Simulation summary

| formula | space group | experiment | theory | remark | energy of formation [eV/atom] |
|---|---|---|---|---|---|
| Cd2Al2Te5 | P-3m1 | - | optB88-vdW | doubtful: it includes the strain energy of another functional's geometry | -0.38 |
| TaZr3SnO10 | R3m | - | DFT-r2SCAN | - | -3.12 |
| VAsSiO | Pmma | - | MS-B86bl | doubtful: it includes the strain energy of another functional's geometry | -0.66 |
| W2MoSi5C8 | R3m | - | BEEF-vdW | doubtful: it includes the strain energy of another functional's geometry | 0.14 |
| Ni2Cu3 | Immm | - | SevenNet-l3i5 (machine-learned potential) | - | 0.00 |
| MgSnPAs | I2_12_12_1 | - | TPSS | - | -0.36 |
| AlWMo2Co12 | P-6m2 | - | DFT-PBEsol | - | -0.12 |
| NaCd2InS4 | Cm | - | MACE-MPA-0 (machine-learned potential) | - | -0.73 |
| FeNiAl2 | P4/mmm | AlFe0.5Ni0.5 (alloy, Pm-3m): formation enthalpy = -89 kJ/mol (high-temperature direct synthesis calorimetry) | DFT-HSE06 | doubtful: it includes the strain energy of another functional's geometry | -0.33 |
| FeCo3Pd | P2_1/m | - | DFT-HSE06 | doubtful: it includes the strain energy of another functional's geometry | -0.16 |
| Ca2HfBiO6 | P21/c | - | DFT-r2SCAN | doubtful: it includes the strain energy of another functional's geometry | -2.83 |
| MnFe5Al4 | P4/mmm | - | SevenNet-l3i5 (machine-learned potential) | - | -0.31 |
| CdSc2Zr | P4/mmm | - | DFT-r2SCAN | - | -0.19 |
| HfZr3GeO10 | R3m | - | DFT-r2SCAN | - | -3.22 |
| LaAu2Cu2 | I4/mmm | - | MACE-MPA-0 (machine-learned potential) | - | -0.38 |
| Sr2IrRhZn4 | Amm2 | - | r2SCAN+D3(BJ)-ATM+SOC | doubtful: it includes the strain energy of another functional's geometry | -0.36 |
| Cs2NiBi2 | Cmcm | - | DFT-r2SCAN | - | -0.33 |
| In2PbMnCl6 | R-3 | - | MS2 | doubtful: it includes the strain energy of another functional's geometry | -1.02 |
| Pd5Al | Pmmn | - | PET-OMAD-S (machine-learned potential) | - | -0.45 |
| RuInSe4 | P2_1/c | - | SOGGA | doubtful: it includes the strain energy of another functional's geometry | -0.30 |
| WCo3 | P-6m2 | - | DFT (LDA) | doubtful: it includes the strain energy of another functional's geometry | 0.22 |
| ZrTaGaC | P3m1 | - | DFT-r2SCAN | - | -0.75 |
| CoSc2O | R-3m | - | BEEF-vdW | - | -1.49 |
| europium dicarbide | C2/c | EuC2 (phase not stated): formation enthalpy = -15 kcal/mol (298 K) | DFT-r2SCAN | - | -0.27 |
| Ir5Ru7 | P3m1 | - | mBEEF | doubtful: it includes the strain energy of another functional's geometry | -0.03 |
| V2MoAl | P4_2/mmc | - | PET-OMat-S (machine-learned potential) | - | -0.17 |
| La2Ir3CuAl4 | P-4m2 | - | optPBE-vdW | - | -0.81 |
| CoPtGeSi | Pmc21 | - | DFT-HSE06 | - | -0.47 |
| NiTeBr | R3m | - | RPA@r2SCAN | doubtful: it includes the strain energy of another functional's geometry | -0.32 |
| Ca2ZrPbO6 | P2_1/c | - | SevenNet-0 (machine-learned potential) | - | -2.52 |
| Rb2CoF6 | Fm-3m | - | DFT-PBEsol | doubtful | -2.29 |
| Bi2AsSeCl | I-4m2 | - | DFT-r2SCAN | - | -0.01 |